First-principles data

Compound	Space group	System	Theory	Bulk modulus [GPa]	experimental value
Ga5NP3As	Imm2	-	PET-OMat-S (machine-learned potential)	82	-
GdYAs2	R-3m	-	PET-OMat-S (machine-learned potential)	70	-
antiperovskite La3InN	-	-	PBEsol	75	-
trigonal tellurium	-	-	r²SCAN+D3(BJ)	22	bulk modulus 24 GPa
InScO3	R32	-	SevenNet-l3i5 (machine-learned potential)	163	-
AlWCN	P3m1	-	PET-OMAD-S (machine-learned potential)	217	-
2H-SiC	P63mc	started as wurtzite	PBE	214	SiC (cubic, F-43m): bulk modulus 225 GPa
TiNiAl2	Fm-3m	-	PET-OMat-S (machine-learned potential)	115	-
SnAl7	P4/mmm	-	r2SCAN	78	-
CuAlTi2O6	R3	-	PBE	186	-
TaSi4C5	P3m1	-	PET-OMat-S (machine-learned potential)	201	-
CoFe2Ni	Cmmm	-	EAM (force field)	141	-
CuAl5	P-3m1	-	PET-MAD-S 1.6 (machine-learned potential)	91	-
Cs2AuLuI6	P4/mmm	-	PET-OMat-S (machine-learned potential)	11	-
AgBaGaF6	P312	-	PBE	50	-
YAlN2	C2/m	-	PBEsol	141	-
hafnium nitride	Fm-3m	in the TiN lattice	PW91	578	unstrained HfN (rock salt, Fm-3m): bulk modulus 306 GPa (from single-crystal elastic constants)
CaPbSe2	R-3m	-	LDA	58	-
B2 nickel monoaluminide	-	-	PBE	160	bulk modulus 166 GPa
ordered Cd0.25Zn0.75Se0.25Te0.75	P3m1	-	MACE-MPA-0 (machine-learned potential)	44	-
FeCoPtNi	Pmmm	-	PET-OMat-S (machine-learned potential)	178	-
C15 ZrZn2	Fd-3m	-	PBEsol	118	-
HfNb2WN2	P4mm	-	PET-OMat-S (machine-learned potential)	226	-
LiAg2Cd	Fm-3m	-	PBE	60	-
manganese(II) chloride	C2/m	-	r²SCAN+rVV10	24	MnCl2 (R-3m): bulk modulus 17.8 GPa
Ni7Au	Fm-3m	in the CuNi7 lattice	MACE-MPA-0 (machine-learned potential)	288	-
LiSnSb	Cmc21	-	PET-OMAD-S (machine-learned potential)	36	-
SrFCl	P4/nmm	-	revPBE+D3(BJ)	47	bulk modulus 53.7 GPa
HfNb7N8	Cmmm	-	PET-OMAD-S (machine-learned potential)	297	-
ordered PbS0.5Se0.5	P2/m	-	PET-MAD-S 1.6 (machine-learned potential)	52	-
MnFeNi2	Pmmm	-	MEAM (force field)	173	-
In2GaP3	I-4m2	-	PBEsol	72	-